Calculations on Al3 As7 Ga4 (R3m, No. 160) (R3m-ordered, unlike-pair fraction 14%) with DFT-PBEsol yield a calculated Eg (direct) of 0.806 eV. Experimentally, GaSe (P63mc) has a band gap of 2.3 eV (film, 3 layers, 77 K, scanning tunnelling spectroscopy). Calculations on delta-gallium(II) selenide (P63mc, No. 186) (ε_biax = +4.5% in the (0001) plane, all other strains zero) with PBE+D3(BJ) (remark: doubtful: the gap is so narrow that the bands may be crossed or inverted) yield a calculated Eg (direct) of 0.058 eV. Calculations on SnSiO4 (Cmmm) (+1.5% biaxial strain in the (001) plane) with GW (G0W0@PBE) yield a calculated Eg (direct) of 3.847 eV. With HSE06@PBE, we obtain for ordered Ge0.5Si0.5O2 (C2, No. 5) (+3% equibiaxial strain in (001)) a calculated Eg (direct) of 6.108 eV. Measurements on MgTa2O6 (P42/mnm) find an optical gap of 4.28 eV (at an unstated temperature, from the absorption edge in transmission, on a single crystal). Calculations on trirutile magnesium tantalate (uniaxially strained by +1.6% along [001], zero transverse strain) with PW91 yield a calculated Eg (direct) of 2.999 eV. With HSE06@PBE, we obtain for Al1 In1 O3 (R32, No. 155) (ε_biax = +1% in the (0001) plane, all other strains zero) a calculated Eg (direct) of 4.290 eV. Calculations on ordered CuIn0.5Al0.5O2 (P-3m1, No. 164) with LDA+U yield a calculated Eg (direct) of 1.928 eV. With GFN1-xTB (tight binding), we obtain for ordered Ge0.2Si0.8 (R-3m, No. 166) (-1.5% equibiaxial strain in (0001)) a calculated Eg (direct) of 0.893 eV.